AgGaCr2O8 (P-3) / r2SCAN meta-GGA / electrons per atom (filled shells, Cr 3d) 3.9 / band centre from the valence band top (filled shells, Cr 3d) -4.44 eV / electrons per atom (filled shells, O 2p) 4.7 / band centre from the valence band top (filled shells, O 2p) -3.02 eV
GaMnZr (Imma) / r2SCAN meta-GGA / colour CIELAB (L*) 75 / colour CIELAB (a*) 1 / colour CIELAB (b*) 4 / colour CIELAB (C*) 4
MnTe5Zn4 (P3m1) / r2SCAN+rVV10 / mean Bader charge (Zn) 0.60 e / mean Bader charge (Mn) 0.96 e / mean Bader charge (Te) -0.67 e
Ba2Zn3 (Cmcm) / r2SCAN meta-GGA / plasma frequency 3.09 eV / rms Fermi velocity 3.76 ×10⁵ m/s / resistivity times mean free path 22.1 ×10⁻¹⁶ Ω m² / lowest plasma frequency 2.36 eV / highest plasma frequency 3.47 eV / resistivity times mean free path along best axis 18.1 ×10⁻¹⁶ Ω m²
O2Te (P-1) / r2SCAN meta-GGA / volume 15.8 Å³ per atom [measured: O2Te (P41212): volume 14.70 Å³/atom (diffraction)]
BaRhBiSb (Cmcm) / r2SCAN+rVV10 / mean Bader basin volume (Ba) 27.6 Å³ / mean Bader basin volume (Rh) 22.1 Å³ / mean Bader basin volume (Bi) 38.1 Å³ / mean Bader basin volume (Sb) 24.9 Å³
BaGeSc (P4/nmm) / r2SCAN meta-GGA / electrons per atom (filled shells, Ba 5p) 6.0 / band centre from the Fermi level (filled shells, Ba 5p) -14.47 eV / electrons per atom (filled shells, Sc 3d) 1.8 / band centre from the Fermi level (filled shells, Sc 3d) -1.75 eV / electrons per atom (filled shells, Ge 4s) 1.5 / band centre from the Fermi level (filled shells, Ge 4s) -8.41 eV
Y3Mg3PtCuGa (P-6) / r2SCAN meta-GGA / colour CIELAB (L*) 83 / colour CIELAB (a*) -6 / colour CIELAB (b*) 4 / colour CIELAB (C*) 7
AgAu (I41/amd) / r2SCAN meta-GGA / nearest neighbours (Ag–Ag) 2.91 Å / nearest neighbours (Au–Au) 2.91 Å
ordered CaIn0.25Ga0.75 (Pmm2) / r2SCAN meta-GGA / interband ε2 (3 eV) 8.3 / interband ε2 (5 eV) 5.4
MnCo2NiN (P4/mmm) / r2SCAN meta-GGA / quadrupole coupling size (Co) 18.3 MHz / highest NQR line (Co) 3.85 MHz / field gradient Vzz (Ni) 1.97 ×10²¹ V/m² / field gradient's asymmetry (Ni) 0.00 / quadrupole coupling size (Ni) 7.70 MHz / highest NQR line (Ni) 3.85 MHz
BiSb2Sn2 (R-3m) / r2SCAN+rVV10 / width of hyperbolic range 0.00 eV / mean interband ε2 from 800 to 2500 nm 100